Computed values

When Cu4SI2 (C2) is calculated with hybrid DFT (HSE06), the calculated band gap Eg is 1.98 eV.
When lithium nickel titanium oxide (Li2Ni2TiO5) (C2/m) is calculated with r2SCAN+U, the calculated band gap Eg is 2.77 eV.
When SiPCl (P3m1) is calculated with hybrid DFT (HSE06), the calculated band gap Eg is 3.08 eV.
We ran DFT (r2SCAN) on barium calcium aluminum silicide (BaCaAl2Si2) (P-6m2) and found that its calculated band gap Eg is 0.00 eV.
When lanthanum rhodium nitride (LaRhN) (P4/mmm) is calculated with DFT (r2SCAN), the calculated band gap Eg is 0.00 eV.
When Li3BiSeBr4 (R3m) is calculated with hybrid DFT (HSE06), the calculated band gap Eg is 1.92 eV.
When CsTlSeS2 (Cc) is calculated with DD-RSH-CAM with spin-orbit coupling, the calculated band gap Eg is 2.58 eV.
We ran r2SCAN+rVV10 on TlSe-type thallium indium sulfide and found that its calculated band gap Eg is 1.15 eV. As measured, TlInS2 (monoclinic layered, C2/c) has a band gap of 2.23 eV (300 K, optical measurements).
When Ag3InSe2I2 (P-4m2) is calculated with hybrid DFT (HSE06), the calculated band gap Eg is 1.14 eV.
We ran hybrid DFT (HSE06) on Li2B2S5 (Cmcm) and found that its calculated band gap Eg is 3.42 eV.
We ran hybrid DFT (HSE06) on InC2N3 (Ama2) and found that its calculated band gap Eg is 2.47 eV.
When lithium tetrathioantimonate (Li3SbS4) (I-42m) is calculated with hybrid DFT (HSE06), the calculated band gap Eg is 3.40 eV.
When caesium zirconate (Cs2ZrO3) (Cmcm) is calculated with hybrid DFT (HSE06), the calculated band gap Eg is 5.41 eV.
When zinc hafnium fluoride (ZnHfF6) (P312) is calculated with DFT (r2SCAN), the calculated band gap Eg is 6.82 eV.
We ran r2SCAN+rVV10 on lead arsenide (PbAs3) (R-3m) and found that its calculated band gap Eg is 0.00 eV.
We ran DFT (r2SCAN) on K2Hf(BO3)2 (P-3m1) and found that its calculated band gap Eg is 4.72 eV.